Calculated properties

crystal  space group  system  functional  result  lab value
antiperovskite La3AlN  Pm-3m  -  r2SCAN meta-GGA  density 5.746 g/cm^3; average nearest-neighbor distance 2.759 Å; unit-cell edge length a 5.095 Å; avg. NN distance at the Al site (12 neighbors) 3.603 Å  a = 5.095 Å (X-ray powder diffraction)
CuAgCoMo  #216  -  GGA-PBEsol  near-Fermi-level density of states (DOS, window half-width ≈ 0.2 eV) 1.060 states/eV per atom; Fermi velocity averaged over the Fermi surface 1.908 10⁵ m/s; spin polarization around the Fermi energy -57.23 %; Voigt–Reuss–Hill shear modulus 36.54 GPa; Young's modulus (Voigt–Reuss–Hill average) 103.5 GPa; maximum local spin moment 0.777 μB  -
Li2NaSb  #225  at 7.5 GPa  LAK  computed Eg (direct) 2.869 eV  -
ZnMg  #51  -  GGA-PBEsol  near-Fermi-level density of states (DOS, window half-width ≈ 0.4 eV) 0.279 states/eV per atom; Voigt–Reuss–Hill shear modulus 19.19 GPa; Young's modulus (Voigt–Reuss–Hill average) 51.74 GPa; frequency of the highest optical mode at Γ in the computed cell 279.3 cm⁻¹; VRH Poisson's ratio 0.348; longitudinal sound velocity vl (polycrystalline) 4.356 km/s  -
carbon  #227  at 4 GPa  GGA-PBE  VRH Poisson's ratio 0.076; longitudinal sound velocity vl (polycrystalline) 18.06 km/s; transverse sound velocity vt of the polycrystalline aggregate 12.23 km/s; θD from elastic constants 2231 K  C (Fd-3m) at ambient pressure: transverse speed of sound 12.35 km/s (295 K, Voigt-Reuss-Hill average of measured elastic constants); C (diamond, Fd-3m) at ambient pressure: Poisson's ratio 0.07 (CVD), longitudinal speed of sound 18.2 km/s (298 K), Debye temperature 1860 K (approximate)
L12 ScGa3  Pm-3m  -  GGA-PBEsol  near-Fermi-level density of states (DOS, window half-width ≈ 0.2 eV) 0.411 states/eV per atom; direction-averaged Drude plasma frequency 7.018 eV; orientation-averaged ρλ product 8.806 10⁻¹⁶ Ω m²  -
zinc-blende ZnS  #216  -0.75% uniaxial strain along [111]  HSE06@PBE  computed Eg (direct) 3.399 eV  ZnS (sphalerite, F-43m): band gap 3.8 eV (p-type)
AgCd  Pm-3m  +2.4% uniaxial strain along [111], other dimensions held  MS2  near-Fermi-level density of states (DOS, window half-width ≈ 0.2 eV) 0.254 states/eV per atom; Fermi velocity averaged over the Fermi surface 15.24 10⁵ m/s  -
CsCl-type AgSc  -  -  GGA-PBEsol  volume 19.4 Å³/atom  volume 19.86 Å³/atom (diffraction)
AlB2P2As  #119  +1.5% uniaxial strain along [001], other dimensions held  GW (G0W0 from PBE)  computed Eg (direct) 1.505 eV  -
Al2CuRh  #123  -  r2SCAN meta-GGA  bulk modulus 169 GPa  -
AlPtRuNb  #99  -  GGA-PBEsol  θD from elastic constants 375.9 K  -